| crystal | symmetry | case | functional | remark | result | experimental value |
|---|---|---|---|---|---|---|
| Na2TeCl2Br4 | I4/m | - | GGA-PBEsol | - | ΔHf -1.05 eV/atom | - |
| SrCaRh4Sn4 | Cmmm | - | HSE | - | volume per atom 22.0 Å³/atom | - |
| Mg2Zn2S3Te | Amm2 | - | r²SCAN | - | harmonic average of the effective mass of holes over crystal directions 0.454 m0 | - |
| MgIrAgIn | F-43m | - | GGA-PBEsol | - | lowest optical phonon frequency at Γ (imaginary shown as negative) 96.90 cm⁻¹; electron-phonon coupling strength λ 0.350; average distance an electron travels between collisions at 300 K 13.48 nm | - |
| Bi2Se3 | R-3c | on the lattice of Bi2S3 | r²SCAN | doubtful | ⟨ε∞⟩ 15.94; orientationally averaged refractive index in the long-wavelength limit 3.992 | unstrained Bi2Se3 (R-3m): electronic permittivity = 29 (in the basal plane, 298 K, from oscillator fit, free-carrier term separated, infrared reflectance) |
| MgB2GeN4 | I-42m | +1.2% uniaxial strain along [100] | HSE | - | calculated direct band gap 4.416 eV | - |
| In3Zn2Sn | P4/mmm | fixed Mg3Zn2Sn cell | LDA | - | calculated energy gap 0.00 eV | - |
| Ba2Sr2O3 | Cmm2 | - | LDA | - | volume per atom 27.2 Å³/atom | - |
| BaCuSn3 | I4mm | - | optB88-vdW | - | volume per atom 28.0 Å³/atom | - |
| Sc4FeRu3In4 | Imm2 | - | PET-OMat-S (machine-learned potential) | - | ΔHf -0.33 eV/atom | - |
| KNa2CdH5 | Immm | - | r2SCAN+D4 | - | ΔHf -0.17 eV/atom | - |
| LaPtSi3 | I4mm | - | r²SCAN | - | electronic DOS in a window of about ±0.2 eV centered on the Fermi energy 0.265 states/eV per atom | - |
| Sr2Ru4Si3Ge | Amm2 | - | r²SCAN | - | a 6.026 Å; lattice parameter b 6.025 Å; c lattice constant 10.23 Å; ρ_calc 6.582 g/cm³; average nearest-neighbor distance 2.553 Å; distance from ruthenium to the closest atom in its first coordination shell 2.348 Å | - |
| VAu5 | P2/m | biaxially strained by +0.75% in the (001) plane | r²SCAN | - | volume per atom 17.3 Å³/atom | - |
| CaLiP | P63/mmc | - | HSE | - | C13 24.92 GPa; C33 82.10 GPa; C44 44.91 GPa; Poisson's ratio (Voigt–Reuss–Hill average) 0.174; speed of sound (longitudinal, polycrystalline) 7.085 km/s; transverse sound velocity vt of the polycrystalline aggregate 4.451 km/s | - |
| SrMgPtGe2 | I-4m2 | biaxially strained by +1.5% in the (001) plane | r²SCAN | without LO-TO splitting | maximum zone-center phonon frequency (no LO-TO splitting) 285 cm⁻¹ | - |
| half-Heusler TiIrSb | - | - | HSE | - | calculated direct band gap 2.601 eV; harmonic average of the effective mass of holes over crystal directions 0.521 m0; Voigt–Reuss–Hill shear modulus 77.30 GPa; polycrystalline Young's modulus (Hill) 201.8 GPa; C11 267.6 GPa; C12 125.7 GPa | smallest direct gap = 2.4 eV (powder, diffuse reflectance) |
| trichromium silicide | Pm-3n | biaxially strained by -3% in the (111) plane | OFR2 | - | electronic DOS in a window of about ±0.2 eV centered on the Fermi energy 0.640 states/eV per atom; E(ε) − E(0) 35.60 meV atom⁻¹; half-trace of the in-plane stress tensor (compression negative) -18.00 GPa | - |
| MgLuNO | Pmma | - | r²SCAN | - | ΔHf -2.35 eV/atom | - |
| MgLa2 | Cmcm | - | SevenNet-l3i5 (machine-learned potential) | without LO-TO splitting | maximum zone-center phonon frequency (no LO-TO splitting) 174 cm⁻¹ | - |
| NaCaBi | F-43m | - | SCAN | - | harmonic average of the effective mass of holes over crystal directions 1.516 m0 | - |
| Cu2HfBr6 | R-3 | - | PBEsol+U+D3(BJ) | - | ⟨ε∞⟩ 4.571; orientationally averaged refractive index in the long-wavelength limit 2.138 | - |
| SrZnC2O6 | R-3 | +1.5% biaxial (10-10) strain at constant perpendicular cell length | GGA-PBEsol | - | E(ε) − E(0) 3.110 meV atom⁻¹; half-trace of the in-plane stress tensor (compression negative) 2.777 GPa | - |
| Ti2NiPd2 | Cm | - | EAM (force field) | - | ΘD (elastic) 273.4 K | - |